First-principles data

When FeS (hexagonal) is measured, the ordered moment is 4 μB (for Fe, neutron diffraction). We ran rev-vdW-DF2 on ferrous sulfide (#190) and found that its average DOS within approximately ±0.4 eV of the Fermi level is 1.025 states/eV per atom, its spin polarization near EF is -26.15 %, its maximum local spin moment is 0.664 μ_B and its total-energy difference E − E_P63/mmc is -10.81 meV per atom.
We ran GGA-PBE on thortveitite-type lutetium pyrosilicate (remark: without LO-TO splitting) and found that its highest Γ-point phonon frequency is 1061 1/cm.
When V2S2O11 (C2/c) is calculated with r2SCAN meta-GGA, the calculated band gap on the k-point mesh, which may exceed the true gap (0 if below 0.1 eV) is 1.93 eV.
In experiments on LaNbO4 (monoclinic fergusonite, C2/c), the band gap is 4.35 eV (powder, UV-vis diffuse reflectance). We ran HSE06 hybrid DFT on lanthanum niobate (#115) and found that its calculated bandgap is 2.8 eV.
We ran GGA-PBE on the lutetium nickel boride LuNi2B (#180) and found that its formation energy from the elements is -0.6 eV/atom.
We ran GGA-PBE on the hafnium zirconium nitride HfZrN2 (#187) (remark: doubtful) and found that its DOS(EF) is 0.287 states/eV per atom and its average Fermi velocity is 4.609 10⁵ m/s.
When the lead zirconium titanium oxide Pb3ZrTi2O9 (#25) is calculated with PBEsol0, the calculated direct gap Eg,dir is 4.323 eV.
When the indium scandium oxide InScO3 (#10) is calculated with SevenNet-0 (machine-learned potential), the cell volume per atom is 12 Å³/atom.
We ran PBE+U on Ti2GeO6 (#5) (remark: without LO-TO splitting) and found that its highest Γ-point phonon frequency is 898 1/cm.
When the yttrium aluminum nitride YAl4N5 (#12) is calculated with DFT-LDA, the calculated bandgap is 1.7 eV.
We ran GGA-PBE on Nb8Ni2GaSi (P422) and found that its calculated bandgap is 0.0 eV.
We ran PET-OMat-S (machine-learned potential) on HfZr2CN2 (#12) (under biaxial strain of -0.5% in the (001) plane) and found that its strain energy is 0.869 meV per atom and its avg. in-plane stress (+ = tension) is -2.270 GPa.